First-principles data

- LuH₃O₃ in P6₃, Ti dopant on a Lu site (TiLu), site fraction 1/4: PBEsol lattice parameter a 6.281 angstrom, unit-cell edge length c 3.255 angstrom, avg. dopant–NN distance (15 neighbors) 2.352 angstrom, ΔV/V (per-atom volumes) -0.653 %
- PbSnSeTe in R3m, (11-20) surface, 6.7 Å film: PBE specific surface energy 0.34 J/m2
- Sc5InN6 in P-3m1, C substituting for N (site 3 of 3), 1 in 18: PBEsol lattice parameter a 3.200 angstrom, unit-cell edge length c 15.55 angstrom, avg. dopant–NN distance (6 neighbors) 2.272 angstrom, ΔV/V (per-atom volumes) 0.629 %
- Fe₃CoPdNi in Amm2: PBEsol volume per atom 11.6 Å³/atom
- YSc₃O₆ in R3, Ti dopant on a Sc site (TiSc) (site 1 of 3), site fraction 1/12: PBEsol total spin magnetic moment of the cell 0.999 μB, largest on-site spin moment 0.705 μB
- SnPtS4 in P2/m: r2SCAN+rVV10 (remark: doubtful: it includes the strain energy of another functional's geometry) enthalpy of formation -0.56 eV per atom
- Sn₂GePb in P3m1, (11-20) surface plane, 4.5 Å thick: PBEsol VBM depth below vacuum 4.41 eV
- BaCo₂As₂ in I4/mmm: WC magnetic moment 0.14 μB per atom
- alpha-quartz SiO₂ in P3₁21, (0001) surface plane, 5.5 Å thick: HSEsol VBM depth below vacuum 9.59 eV [experiment: SiO2 (amorphous): ionisation energy 9.4 eV]
- Sn₄S₅Se₃ in P1, Sb dopant on a Se site (SbSe) (site 1 of 3), site fraction 1/6: MACE-MPA-0+D3(BJ) (machine-learned potential) ΔE_sub 1.35 eV
- ThGeO4 in I41/amd: PBEsol theoretical largest eigenvalue gap in the neighborhood of the Fermi level 3.899 eV, theoretical energy gap between occupied and unoccupied states 3.899 eV
- Cd₂AsPSe₆ in R3, atomically thin sheet, 4 monolayers: HSE06@PBE VBM depth below vacuum 6.39 eV
- Ga₄Se₃S in P3m1, Hg dopant on a Ga site (HgGa) (site 2 of 8), 12.5% Hg substitution: optB88-vdW theoretical energy gap between occupied and unoccupied states 0.000 eV
- cubic SnO₂ in Pa-3: PBEsol volume per atom 11.1 Å³/atom [experiment: SnO2 (P42/mnm): volume 11.92 Å³/atom (diffraction)]
- Sb2S3 in R-3m: PET-OMat-S+D3(BJ) (machine-learned potential) volume per atom 23.9 Å³/atom [experiment: Sb2S3 (Pnma): volume 24.22 Å³/atom (128 K, diffraction)]
- MnP-type PtSi, (010) surface plane, 5.4 Å thick: r²SCAN specific surface energy 1.57 J/m2